{"compound": "rock-salt nickelous oxide", "system": "temperature: 300, grain: 50, mass of: O, mass: 58.7", "method": "Boltzmann equation in r2SCAN+U, with O's mass set to 58.7", "r2SCAN+U BTE mode-averaged phonon linewidth normalized by frequency at 300 K with mass substitution on one element [%]": 0.66, "relative coherence contribution to the lattice thermal conductivity at 300 K (BTE, r2SCAN+U, mass of one element modified) [%]": 0.32, "ratio of four-phonon to total scattering for heat-transporting modes at T = 300 K in an r2SCAN+U BTE calculation with the mass of one atomic species altered [%]": 19.9, "mean free path above which phonons carry half of the heat at 300 K (Boltzmann transport equation, r²SCAN+U, altered mass for one element) [nm]": 34.8}
{"compound": "CHf4N3", "space_group": "R-3m, #166", "method": "phonons alone in r2SCAN, at 300 K", "electron MFP at 300 K from r²SCAN [nm]": 6.0}
{"compound": "Ag7Sn", "space_group": "P-6m2, #187", "method": "r2SCAN+rVV10", "elastic shear modulus [GPa]": 31, "tensile modulus [GPa]": 83}
{"compound": "zinc manganese oxide", "space_group": "I4_1/amd, #141", "method": "DFT (r2SCAN)", "bulk modulus B [GPa]": 157, "lab value": "bulk modulus = 197 GPa (powder, high-pressure X-ray diffraction)"}
{"compound": "Ag4CdSr", "space_group": "Cmmm, #65", "method": "DFT (r2SCAN)", "ρ_calc [g/cm3]": 7.85, "formation energy with respect to competing phases [meV atom⁻¹]": -5, "energy of cohesion [eV atom⁻¹]": 2.60, "total density of states (TDOS) at E_F [per eV per atom]": 0.38}
{"compound": "Ba2NiO6Ru", "space_group": "P-3m1, #164", "method": "DFT (r2SCAN)", "total magnetic moment per atom [μ_B/atom]": 0.40}
{"compound": "WMo3", "space_group": "Pm-3n", "method": "r2SCAN, Reuss's bound at 300 K", "B_R (300 K, r2SCAN) [GPa]": 273.6}
{"compound": "CdZn2S3", "space_group": "Cc", "method": "DFT (r2SCAN)", "average volume per atom [Å^3/atom]": 21.3}